DFT results

Within r2SCAN+DMFT at 600 K with a fixed double counting, paramagnetic, Ti₄Mn₅NiGe₂ in Amm2, no. 38 (double counting: fixed, bands: r2scan, kelvin: 600) is found to have a DMFT gap in the paramagnetic phase of 0.0 eV, a largest long-time local moment (z component, paramagnetic DMFT) of 1.13 Bohr magnetons and a maximum root-mean-square z component of the instantaneous local moment in DMFT of 2.32 Bohr magnetons.

Zr2As2Te in P21/m was studied in r2SCAN+rVV10, where its calculated density equals 6.65 g/cm3, its E_hull (compound itself excluded from the hull) equals 44 meV atom⁻¹, its cohesive energy per atom equals 5.24 eV/atom and its total density of states (TDOS) at EF equals 0.29 per eV per atom.

The (0001) surface of Ti5Mn2Pd3 in R-3m was studied in r2SCAN, where its specific surface energy equals 1.6 J/m².

Ca7Ni13 in Pmna was studied in r2SCAN, where its mean atomic volume equals 16 A^3/atom.

Within r2SCAN, VPO5 in C2/c is found to have a mean atomic volume of 11 A^3/atom. As measured, VPO5 (Pnma) has a volume of 11.87 Å³/atom (diffraction).

Within r2SCAN+rVV10, GaSn₃Sb in C2/m, no. 12 is found to have a B0 of 47 GPa.

Within r2SCAN, ordered K₀.₅Li₀.₅O in C2/m, no. 12 is found to have an E_hull (compound itself excluded from the hull) of 23 meV atom⁻¹.

Within r2SCAN+rVV10, Mg₃SbP in Pba2, no. 32 is found to have a magnetic moment per atom of 0.0 μB per atom.

ScOsO4 in I-4m2 was studied in HSE06, where its mean atomic volume equals 13 A^3/atom.

MgPdInSb₃ in P4/nmm, no. 129 was studied in r2SCAN+rVV10, where its magnetic moment per atom equals 0.0 μB per atom.

Within r2SCAN+rVV10, CTeO₅ in C2/m, no. 12 is found to have a calculated density of 4.16 g/cm3, an E_hull (compound itself excluded from the hull) of 168 meV atom⁻¹ and a cohesive energy per atom of 4.50 eV/atom.

Within the RPA on the volume (on r2SCAN's orbitals), MgSO₃·5H₂O in P1, no. 1 is found to have a RPA equilibrium volume of 8.94 A^3/atom.